Computed values

When tetragonal LiSrSb [P4/nmm] (in the unit cell of LiBaSb) is calculated with DFT-HSE06, the theoretical smallest direct gap is 1.464 eV.
We ran DFT-PBEsol on Cd2HgZn3Se6 [P3m1] and found that its theoretical smallest direct gap is 0.214 eV.
We ran DFT-HSE06 on tetragonal ordered GaP0.4As0.6 [I-4m2] and found that its theoretical smallest direct gap is 1.797 eV. Measurements on GaP0.4As0.6 (alloy, F-43m) find a band gap of 1.91 eV (300 K).
We ran RS-DDH on orthorhombic Sc2AlN3 [Pmmm] and found that its theoretical smallest direct gap is 1.324 eV.
When orthorhombic Rb3K3OSe2 [Fmm2] is calculated with DFT (LDA), the theoretical smallest direct gap is 1.455 eV.
When MgMoN2 [P63/mmc] (at 12 GPa) is calculated with TM, the theoretical smallest direct gap is 1.696 eV.
We ran r²SCANh on monoclinic ordered BCl1.5I1.5 [Pm] and found that its theoretical smallest direct gap is 4.366 eV.
When monoclinic AlGa2AsO7 [Cm] is calculated with DFT-HSE06, the theoretical smallest direct gap is 5.154 eV.
We ran DFT-PBEsol on hexagonal La2O3 (+1% strain applied along the [1-100] axis) and found that its theoretical smallest direct gap is 3.888 eV. As measured, La2O3 (C-form, Ia-3) has an optical gap of 5.6 eV (film, onset of strong absorption, UV absorption edge).
When trigonal PbZrP2O8 [P-3m1] (in the unit cell of BaZrP2O8) is calculated with r²SCANh+SOC, the theoretical smallest direct gap is 4.475 eV.
When rhombohedral ZnSiN2 [R3m] (in the unit cell of ZnGeN2) is calculated with DFT-HSE06, the theoretical smallest direct gap is 1.552 eV.
We ran TPSSh on InAl2PAs2 [Imm2] (at 1 GPa) and found that its theoretical smallest direct gap is 2.420 eV.
When tetragonal K2CdTiO4 [I-4] is calculated with DFT-HSE06, the theoretical smallest direct gap is 4.946 eV.
We ran HSE06+D3(BJ) on trigonal Hf2TiS4Se2 [P3m1] and found that its theoretical smallest direct gap is 0.940 eV and its hole mass (harmonic mean over directions) is 0.231 m_e.
When triclinic CuAgGa2S2Se2 [P1] (in the unit cell of CuAgIn2S2Se2) is calculated with mBJ, the theoretical smallest direct gap is 0.809 eV.
When rhombohedral ordered Ga0.625Al0.375Sb [R3m] is calculated with DFT-r2SCAN, the theoretical smallest direct gap is 0.682 eV.
We ran DSH on rhombohedral RbLi2SbBr6 [R-3] (biaxial ε∥ = -1.6%, (0001) plane) and found that its theoretical smallest direct gap is 5.037 eV.
When cubic KTaO3 (+1.2% strain applied along the [001] axis) is calculated with DFT-r2SCAN, the theoretical smallest direct gap is 3.231 eV. In experiments on unstrained KTaO3 (Pm-3m), the smallest direct gap is 4.15 eV (295 K, spectroscopic ellipsometry).
We ran GW (G0W0@r²SCAN) on HfPb2GeO8 [Cmm2] and found that its theoretical smallest direct gap is 1.228 eV.
When orthorhombic BaSrCdAs2 [Cmc21] (in the unit cell of BaSrMgAs2) is calculated with DFT-HSE06, the theoretical smallest direct gap is 1.242 eV.
We ran r²SCAN-L on AlBNP [P3m1] (at 10 GPa) and found that its theoretical smallest direct gap is 1.841 eV.
We ran GLLB-SC on rhombohedral ordered Cd0.5Zn0.5Se [R3m] (biaxial ε∥ = +2%, (0001) plane) and found that its theoretical smallest direct gap is 1.522 eV. Measurements on unstrained Cd0.5Zn0.5Se (alloy, F-43m) find a band gap of 2.1 eV (experimental value quoted from Adachi's 2009 compilation).
We ran HSE12 on half-Heusler ZrIrAs and found that its theoretical smallest direct gap is 1.328 eV.
We ran DFT-HSE06 on HT-LiCoO2 (+2.4% strain applied along the [1-100] axis) and found that its theoretical smallest direct gap is 4.275 eV.
We ran DFT-HSE06 on Cu2CdSiS4 [Pmn21] (at 10 GPa) and found that its theoretical smallest direct gap is 2.722 eV. In experiments on Cu2CdSiS4 (orthorhombic, Pmn21) at ambient pressure, the band gap is 2.45 eV.
We ran HISS+SOC on In2GaAlSb4 [Amm2] and found that its theoretical smallest direct gap is 0.571 eV.
When orthorhombic GeH3Cl [Cmc21] (at 3 GPa) is calculated with r²SCAN+D3(BJ), the theoretical smallest direct gap is 5.184 eV.
We ran GLLB-SC on orthorhombic BaSrMgAs2 [Cmc21] (at 1.5 GPa) and found that its theoretical smallest direct gap is 2.250 eV.
We ran DFT-HSE06 on rhombohedral Li3AgCl4 [R3m] (biaxial ε∥ = +1%, (0001) plane) and found that its theoretical smallest direct gap is 4.216 eV.
We ran HLE17 on trigonal GaBP2 [P3m1] (biaxial ε∥ = +0.8%, (10-10) plane) and found that its theoretical smallest direct gap is 1.419 eV.
When rhombohedral Mg2Cd3SeTe4 [R3m] (biaxial ε∥ = +2.4%, (10-10) plane) is calculated with DFT-PBEsol, the theoretical smallest direct gap is 0.404 eV.
We ran evGW0@PBEsol on monoclinic Sc2InAlN4 [Cm] and found that its theoretical smallest direct gap is 2.853 eV.